DFT results

| compound | space group | system | functional | remark | E_form [eV per atom] | experimental value |
|---|---|---|---|---|---|---|
| ordered Hg0.25Mg0.75S | P3m1 | - | GGA-PBE | - | -1.09 | - |
| ordered Cd0.125Hg0.125Zn0.75S | P3m1 | - | GGA-PBEsol | - | -0.69 | - |
| PtNiGeSi | Pmn21 | - | GGA-PBE | - | -0.46 | - |
| Sr4AlGa3Si4H4 | P3m1 | - | optB88-vdW | doubtful: it includes the strain energy of another functional's geometry | -0.54 | - |
| Li2FeV3O8 | Cmc21 | - | PBE+U | - | -2.35 | - |
| ordered Na0.5Li0.5TaO3 | Amm2 | - | r²SCAN | doubtful: it includes the strain energy of another functional's geometry | -2.88 | - |
| KTlCl2 | P-3m1 | - | GGA-PBE | - | -1.50 | - |
| Ba2PNbO6 | P4/mmm | - | GGA-PBE | - | -2.37 | - |
| Nb3Sn | Pm-3m | - | GGA-PBE | - | -0.08 | NbSn0.3333 (alloy, Pm-3n): formation enthalpy -21.59 kJ/mol (298 K, Knudsen effusion mass spectrometry at high temperature) |
| BaYMn2O5 | P4/mmm | - | RPBE | not the ground state; doubtful: it includes the strain energy of another functional's geometry | -2.16 | - |
| ZnSiO3 | Ibam | initially orthorhombic Ibam | SevenNet-0 (machine-learned potential) | - | -2.28 | ZnSiO3 (phase not stated): formation enthalpy -294.6 kcal/mol (298 K) |
| Ag4PdAuSn2 | Pm | - | TPSS | doubtful: it includes the strain energy of another functional's geometry | -0.15 | - |
| Sc2ZrSiO7 | Cmc21 | - | SevenNet-0+D3(BJ) (machine-learned potential) | - | -3.14 | - |
| TaW2Mo2C5 | P3m1 | P3m1-ordered, unlike-pair fraction 7% | LDA | doubtful: it includes the strain energy of another functional's geometry | -0.29 | - |
| Pt2PdRuSi4 | Pm | - | revPBE | - | -0.62 | - |
| α-Si3N4 | - | - | rSCAN | doubtful: it includes the strain energy of another functional's geometry | -1.34 | formation enthalpy -828.7 kJ/mol, or -1.227 eV/atom (powder, 298.15 K, fluorine combustion calorimetry) |
| Nb2S5 | Pmmn | - | GGA-PBEsol | - | -0.66 | - |
| CuGeO2 | Cm | - | vdW-DF-cx | doubtful | -0.91 | - |
| ordered CdS0.5Se0.5 | P3m1 | - | GGA-PBEsol | doubtful: it includes the strain energy of another functional's geometry | -0.59 | - |
| InGaAlAs3 | P3m1 | - | LDA | doubtful: it includes the strain energy of another functional's geometry | -0.30 | - |
| GaBPSb | R3m | - | PBE+D2 | doubtful: it includes the strain energy of another functional's geometry | 0.02 | - |
| RuNi3Si4 | Pm | - | MACE-MPA-0 (machine-learned potential) | - | -0.53 | - |
| V4FeS8 | F-43m | - | GGA-PBEsol | - | -0.88 | - |
| ordered Hg0.4Cd0.6S0.4Se0.6 | R3m | - | AM05 | - | -0.45 | - |
| Ir2PtNiGe4 | Pm | - | LAK | doubtful: it includes the strain energy of another functional's geometry | -0.36 | - |
| HgZn2S2Se | Imm2 | - | PET-MAD-S 1.6 (machine-learned potential) | - | -0.71 | - |
| Cs3V3C2O12 | P-62m | - | PBE+U | - | -2.10 | - |
| Si4CSn3 | Pm | - | TPSS | doubtful: it includes the strain energy of another functional's geometry | 0.31 | - |
| ordered Ba0.5Sr0.5ZrO3 | Cmmm | - | revPBE | doubtful: it includes the strain energy of another functional's geometry | -3.11 | - |
| AuB3As3 | Pm | - | SCAN | doubtful: it includes the strain energy of another functional's geometry | 0.37 | - |
| ordered Ta0.75Nb0.25N | P3m1 | - | LAK | doubtful: it includes the strain energy of another functional's geometry | -0.83 | - |
| Pb2Ni2Te5 | P-3m1 | - | rVV10 | - | -0.15 | - |